Compound, Space group, Method, Result, experiment
SrCa2LaRu, P4/mmm, r2SCAN, local magnetic moment on Sr 0.11 Bohr magnetons; local magnetic moment on Ru 0.16 Bohr magnetons, -
Ni5Rh6Ga, "Immm, no. 71", r2SCAN, local magnetic moment on Ga -0.04 Bohr magnetons, -
LiMg14MnO16, "Pmmm, no. 47", r2SCAN+U, local magnetic moment on Mn 3.36 Bohr magnetons, -
CoNi2Zn, "Pmmm, no. 47", r2SCAN, local magnetic moment on Co 2.02 Bohr magnetons; local magnetic moment on Ni 0.51 Bohr magnetons, -
RbCr2HfO8, "C2/m, no. 12", r2SCAN+U, local magnetic moment on Cr 0.44 Bohr magnetons, -
Cr2VTe4, C2/m, r2SCAN, local magnetic moment on Cr 3.32 Bohr magnetons; local magnetic moment on V 2.45 Bohr magnetons, -
V14CrIr, "Cmmm, no. 65", r2SCAN, local magnetic moment on Cr -1.06 Bohr magnetons; local magnetic moment on Ir -0.09 Bohr magnetons, -
YbPdF6, "R-3, no. 148", r2SCAN, local magnetic moment on Yb 0.89 Bohr magnetons; local magnetic moment on Pd -0.60 Bohr magnetons, -
NiRhCu2, "C2/m, no. 12", r2SCAN, local magnetic moment on Ni 0.41 Bohr magnetons; local magnetic moment on Rh 0.41 Bohr magnetons, -
K5Bi2F12, C2/m, r2SCAN, local magnetic moment on Bi 0.07 Bohr magnetons, -
LaCe2O4Br, P2/m, r2SCAN+U, local magnetic moment on Ce 0.90 Bohr magnetons, -
Na3Ba2NpO6, "C2/m, no. 12", r2SCAN+U, local magnetic moment on Np 1.86 Bohr magnetons, -
Na3Cr2VTe6, "C2/m, no. 12", r2SCAN+rVV10, local magnetic moment on Cr 3.22 Bohr magnetons; local magnetic moment on V 2.28 Bohr magnetons, -
Sr2NpPuN4, P2/m, r2SCAN, local magnetic moment on Np 2.63 Bohr magnetons; local magnetic moment on Pu 3.83 Bohr magnetons, -
NbVCrRu, P4mm, r2SCAN, local magnetic moment on Nb -0.18 Bohr magnetons; local magnetic moment on V -0.66 Bohr magnetons; local magnetic moment on Cr 0.86 Bohr magnetons; local magnetic moment on Ru 0.14 Bohr magnetons, -
FeNiRh4Al2, P4/mmm, r2SCAN, local magnetic moment on Fe 3.44 Bohr magnetons; local magnetic moment on Ni 1.06 Bohr magnetons; local magnetic moment on Rh 0.56 Bohr magnetons, -
SrNi2Rh, R3m, r2SCAN, local magnetic moment on Rh 0.58 Bohr magnetons, -
Ba3YPd2O9, "P-3m1, no. 164", r2SCAN, local magnetic moment on Pd 0.16 Bohr magnetons, -
CrSb3(PO4)6, "R3, no. 146", r2SCAN+U, local magnetic moment on Cr 2.43 Bohr magnetons, -
BiMn2PtO8, Cmmm, r2SCAN+U, local magnetic moment on Mn 3.06 Bohr magnetons; local magnetic moment on Pt 0.05 Bohr magnetons, -
VWSn, "I4/mmm, no. 139", r2SCAN, local magnetic moment on V 0.82 Bohr magnetons; local magnetic moment on W -0.08 Bohr magnetons, -
Ca4NiGa, "C2/c, no. 15", r2SCAN, local magnetic moment on Ni 0.21 Bohr magnetons, -
C19H14ClCuN3O, P-1, r2SCAN+rVV10, local magnetic moment on Cu 0.61 Bohr magnetons; local magnetic moment on O 0.05 Bohr magnetons; local magnetic moment on Cl 0.06 Bohr magnetons, -
AgZnCr4Se8, F-43m, r2SCAN, local magnetic moment on Ag -0.08 Bohr magnetons; local magnetic moment on Cr 2.90 Bohr magnetons, -
copper(II) phosphate, "P-3m1, no. 164", r2SCAN, local magnetic moment on Cu 0.67 Bohr magnetons, Cu3(PO4)2 (P-1): ordered moment 0.68 μB (for Cu)
CsZnUTe3, Cmcm, r2SCAN+rVV10, local magnetic moment on U 2.81 Bohr magnetons, -
K3Zn2F9, P-3m1, r2SCAN, local magnetic moment on Zn 0.26 Bohr magnetons, -
Ca6Ga2O, "P21/c, no. 14", r2SCAN, local magnetic moment on Ga 0.19 Bohr magnetons, -
Li5VO(PO4)2, Ibam, r2SCAN+U, local magnetic moment on V 1.53 Bohr magnetons, -
TaS2, P63/mmc, r2SCAN+rVV10, local magnetic moment on Ta 0.32 Bohr magnetons, -
CaMnRhSi2, "I-4m2, no. 119", r2SCAN, local magnetic moment on Ca -0.03 Bohr magnetons; local magnetic moment on Mn 3.02 Bohr magnetons; local magnetic moment on Rh -0.06 Bohr magnetons; local magnetic moment on Si -0.09 Bohr magnetons, -
Mn2GaV2Se8, "Imm2, no. 44", r2SCAN, local magnetic moment on Mn 3.74 Bohr magnetons; local magnetic moment on Ga 0.04 Bohr magnetons; local magnetic moment on V 1.77 Bohr magnetons, -